DFT results

1. Y₃IrCuNiAl₃ [P6̄, no. 174]: SevenNet-0 (machine-learned potential) transverse speed of sound in a polycrystal 1.829 km/s, elastic Debye temperature 230.3 K
2. WAl₃ [C2/m, no. 12], Zr dopant on a W site (11-fold site), 25% Zr: GGA-PBEsol density of states within about 0.4 eV of the Fermi level 0.353 states/eV per atom
3. NaGdSe₂(112̄0) surface [R3̄m, no. 166], 8.3 Å film: HSE largest spin moment on one atom 7.041 μB
4. CaSc₂O₄ (calcium scandate) [I4₁/amd, no. 141], P dopant on an O site, 1 in 16: LAK net spin moment of the cell 1 μB, largest spin moment on one atom 0.328 μB
5. cubic gallium nitride, Zr dopant on a Ga site, 1 in 16: PET-OMat-S (machine-learned potential) substitution energy -1.29 eV
6. CuIn₂Se₃Cl(010) surface [Cm, no. 8], 10.2 Å film: HSE theoretical band gap 1.86 eV
7. Fe₇Si [I4/mmm, no. 139]: PET-OMat-S (machine-learned potential) volume 11.2 Å³ per atom
8. Co₃PtNi₂(110) surface [C2/m, no. 12], 9.7 Å film: r2SCAN+rVV10 (remark: doubtful: it includes the strain energy of another functional's geometry) surface energy 2.76 J/m²
9. WRu₆Al₅ [Cmmm, no. 65]: GGA-PBEsol lowest optical phonon at the zone centre (negative if imaginary) 114.5 cm⁻¹
10. RuCuGa₂(110) surface [P4/mmm, no. 123], 6.6 Å film: TM work function 4.74 eV
11. In₅Al₃N₈ [Pm, no. 6], O dopant on a N site (site 1 of 6), 1 in 16: LDA (remark: doubtful: it includes the strain energy of another functional's geometry) substitution energy -1.79 eV
12. KNbO3 [Amm2], Cs substituting for K, 1 in 6: DD-RSH-CAM theoretical widest gap near the Fermi level 4.587 eV, theoretical gap between filled and empty levels 4.587 eV
13. Ti₂Pt₂GaSb(110) surface [I4̄2d, no. 122], 10.7 Å film: PET-OMat-S+D3(BJ) (machine-learned potential) surface energy 2.13 J/m²
14. Ru₂CoCuAl₄ [P4mm, no. 99]: r²SCAN (remark: doubtful: it includes the strain energy of another functional's geometry) formation energy -0.57 eV per atom
15. LaNiCuAl₂(100) surface [P4/nmm, no. 129], 10.6 Å film: GGA-PBEsol work function 3.79 eV
16. KIn₂F₇ [Cmmm, no. 65]: HSE06+BSE binding energy of the lowest direct exciton 1.459 eV, energy of the lowest bright exciton 4.643 eV, refractive index at 589 nm with excitons 1.530
17. LuPtP [P-6m2]: TM density of states within about 0.2 eV of the Fermi level 0.355 states/eV per atom, mean Fermi velocity 6.086 10⁵ m/s
18. Nb₅Te₄ [I4/m, no. 87], Al dopant on a Nb site (7-fold site), 10% Al: r²SCAN density of states within about 0.4 eV of the Fermi level 0.417 states/eV per atom
19. MnGe₂ [I4/mcm, no. 140], Bi dopant on a Ge site, 1 in 16: GGA-PBEsol density of states within about 0.4 eV of the Fermi level 0.634 states/eV per atom, spin polarisation near the Fermi level 1.45 %, net spin moment of the cell 11.41 μB, largest spin moment on one atom 1.608 μB
20. La₃ScSn₁₂ [P4/mmm, no. 123], neutral C interstitial, 32-atom cell: r²SCAN largest shift of a host atom 0.170 Å
21. Mg₄ZnSTe₄ [P1, no. 1]: LDA (remark: doubtful: it includes the strain energy of another functional's geometry) formation energy -0.83 eV per atom
22. γ-gallium selenide, B dopant on a Ga site (site 2 of 2), 1 in 14: HSE06+D3 theoretical widest gap near the Fermi level 2.012 eV, theoretical gap between filled and empty levels 2.012 eV; vs measured: undoped GaSe (R3m): band gap 2.0 eV
23. TiBi₂ [Fddd, no. 70]: GGA-PBEsol volume 23.5 Å³ per atom
24. TiSnSe2Te2 [P2/m], sheet, 1 layer: LDA (remark: doubtful: the k-mesh, or the interpolation on it, may be too coarse) density of states within about 0.2 eV of the Fermi level 0.355 states/eV per atom
25. Zr₂Ru₃PdSi₃ [Amm2, no. 38], neutral Si-site vacancy (next to 1 Pd, 6 Ru and 2 Zr), 36-atom cell: HSE12s density of states within about 0.4 eV of the Fermi level 0.390 states/eV per atom
26. Fe₅Co₂(101̄1) surface [R3̄m, no. 166], 10.1 Å film: vdW-DF2 magnetic moment 2.28 μB per atom
27. Cu₃In [I4/mmm, no. 139], Au dopant on a Cu site (site 2 of 2), 1 in 24: r²SCAN substitution energy -0.18 eV
28. Ir₅InAl₄(110) surface [P4/mmm, no. 123], 8.4 Å film: HSE density of states within about 0.2 eV of the Fermi level 0.346 states/eV per atom
29. double perovskite Sr2AlTaO6 [Fm-3m], Au substituting for Ta, 1 in 4: HSEsol theoretical widest gap near the Fermi level 3.431 eV, theoretical gap between filled and empty levels 3.431 eV
30. ScZrRuCo [F-43m], (110) surface, 11.2 Å film: BEEF-vdW (remark: doubtful: it includes the strain energy of another functional's geometry) surface energy 1.98 J/m²
31. Cs₂SrSn₂S₄ [C2/m, no. 12], Tl dopant on a Sn site, 1 in 6: r²SCAN lattice constant a 17.97 Å, lattice constant b 4.157 Å, lattice constant c 8.817 Å, mean distance from the doped site to its 3 nearest neighbours 2.963 Å, change in volume per atom 0.094 %
32. KAlS₂ [C2/c, no. 15]: GGA-PBEsol theoretical widest gap near the Fermi level 3.398 eV, theoretical gap between filled and empty levels 3.398 eV